Calculated properties

TlCoNbSe3 (P21/m, no. 11) was studied in r2SCAN shifted to the HSE06 gap, where its refractive index in the long-wavelength limit equals 3.64, its electronic part of the relative permittivity (ε_el) equals 13.2, its RI at 589 nm equals 3.83, its optical birefringence (λ → ∞) equals 0.560, its Δn at 589 nm equals 0.859 and its direct-transition absorption onset at α = 1 × 10⁴ cm⁻¹ equals 0.93 eV. Within r2SCAN shifted to the HSE06 gap, LiTbO2 (Pnma, no. 62) is found to have a refractive index in the long-wavelength limit of 1.84, an electronic part of the relative permittivity (ε_el) of 3.40, a RI at 589 nm of 1.87, an optical birefringence (λ → ∞) of 0.069, a Δn at 589 nm of 0.074 and an Abbe number V_d of 45. Within r2SCAN+rVV10 shifted to the HSE06 gap, Ba3Sn4P6 (P21/m, no. 11) is found to have a refractive index in the long-wavelength limit of 3.10, an electronic part of the relative permittivity (ε_el) of 9.58, a RI at 589 nm of 3.81, an optical birefringence (λ → ∞) of 0.185, a Δn at 589 nm of 0.257 and a direct-transition absorption onset at α = 1 × 10⁴ cm⁻¹ of 1.94 eV. LiBa2AlO4 (P21/m) was studied in r2SCAN shifted to the HSE06 gap, where its refractive index in the long-wavelength limit equals 1.82, its electronic part of the relative permittivity (ε_el) equals 3.30, its RI at 589 nm equals 1.84, its optical birefringence (λ → ∞) equals 0.036, its Δn at 589 nm equals 0.039 and its Abbe number V_d equals 43. Pb4(BO3)2(SO4) (P21/c) was studied in r2SCAN shifted to the HSE06 gap, where its refractive index in the long-wavelength limit equals 1.98, its electronic part of the relative permittivity (ε_el) equals 3.92, its RI at 589 nm equals 2.03, its optical birefringence (λ → ∞) equals 0.059, its Δn at 589 nm equals 0.071 and its Abbe number V_d equals 28. K3Mg2CdH9 (P-3m1, no. 164) was studied in r2SCAN shifted to the HSE06 gap, where its refractive index in the long-wavelength limit equals 1.88, its electronic part of the relative permittivity (ε_el) equals 3.53, its RI at 589 nm equals 1.94, its optical birefringence (λ → ∞) equals 0.003, its Δn at 589 nm equals 0.006 and its direct-transition absorption onset at α = 1 × 10⁴ cm⁻¹ equals 4.48 eV. Within r2SCAN+rVV10 shifted to the HSE06 gap, Pb3CdCl8 (C222, no. 21) is found to have a refractive index in the long-wavelength limit of 1.96, an electronic part of the relative permittivity (ε_el) of 3.84, a RI at 589 nm of 2.04, an optical birefringence (λ → ∞) of 0.074, a Δn at 589 nm of 0.101 and an Abbe number V_d of 17. RbLuS2 (R-3m, no. 166) was studied in r2SCAN+rVV10 shifted to the HSE06 gap, where its refractive index in the long-wavelength limit equals 2.17, its electronic part of the relative permittivity (ε_el) equals 4.69, its RI at 589 nm equals 2.26, its optical birefringence (λ → ∞) equals 0.076, its Δn at 589 nm equals 0.095 and its Abbe number V_d equals 18. Within r2SCAN shifted to the HSE06 gap, KGe2N3 (Cmc21, no. 36) is found to have a refractive index in the long-wavelength limit of 2.12, an electronic part of the relative permittivity (ε_el) of 4.48, a RI at 589 nm of 2.17, an optical birefringence (λ → ∞) of 0.086, a Δn at 589 nm of 0.098 and an Abbe number V_d of 27. Within r2SCAN shifted to the HSE06 gap, Gd2W4O15 (P-1, no. 2) is found to have a refractive index in the long-wavelength limit of 1.98, an electronic part of the relative permittivity (ε_el) of 3.91, a RI at 589 nm of 2.02, an optical birefringence (λ → ∞) of 0.049, a Δn at 589 nm of 0.051 and an Abbe number V_d of 34. Experiment gives (NH4)2SnCl6 (Fm-3m) a refractive index of 1.688 (powder, at 589 nm, grain immersion in white light). Within r2SCAN+rVV10 shifted to the HSE06 gap, (NH4)2SnCl6 (Fm-3m, no. 225) is found to have a refractive index in the long-wavelength limit of 1.73, an electronic part of the relative permittivity (ε_el) of 3.00, a RI at 589 nm of 1.76, an Abbe number V_d of 36, a direct-transition absorption onset at α = 1 × 10⁴ cm⁻¹ of 4.36 eV and a calculated optical absorption onset relative to E_g of 0.50 eV. Within r2SCAN shifted to the HSE06 gap, Ba4AcIr3O12 (C2/m, no. 12) is found to have a refractive index in the long-wavelength limit of 2.76, an electronic part of the relative permittivity (ε_el) of 7.61, a RI at 589 nm of 2.29, an optical birefringence (λ → ∞) of 0.667, a Δn at 589 nm of 2.088 and a direct-transition absorption onset at α = 1 × 10⁴ cm⁻¹ of 1.40 eV. Within r2SCAN shifted to the HSE06 gap, Lu2MnO2Se2 (P-4m2, no. 115) is found to have a refractive index in the long-wavelength limit of 2.43, an electronic part of the relative permittivity (ε_el) of 5.91, a RI at 589 nm of 2.57, an optical birefringence (λ → ∞) of 0.088, a Δn at 589 nm of 0.122 and an Abbe number V_d of 12. Within r2SCAN shifted to the HSE06 gap, AgVSe2 (Pbcm, no. 57) is found to have a refractive index in the long-wavelength limit of 3.44, an electronic part of the relative permittivity (ε_el) of 11.8, a RI at 589 nm of 2.89, an optical birefringence (λ → ∞) of 0.216, a Δn at 589 nm of 1.159 and a direct-transition absorption onset at α = 1 × 10⁴ cm⁻¹ of 1.41 eV. Within r2SCAN shifted to the HSE06 gap, BaSb2B4O12 (C2/c) is found to have a refractive index in the long-wavelength limit of 1.72, an electronic part of the relative permittivity (ε_el) of 2.95, a RI at 589 nm of 1.74, an optical birefringence (λ → ∞) of 0.083, a Δn at 589 nm of 0.086 and an Abbe number V_d of 59. PmCuPBr (R-3m, no. 166) was studied in r2SCAN+rVV10 shifted to the HSE06 gap, where its refractive index in the long-wavelength limit equals 3.00, its electronic part of the relative permittivity (ε_el) equals 8.99, its RI at 589 nm equals 3.54, its optical birefringence (λ → ∞) equals 0.099, its Δn at 589 nm equals 0.142 and its direct-transition absorption onset at α = 1 × 10⁴ cm⁻¹ equals 1.81 eV.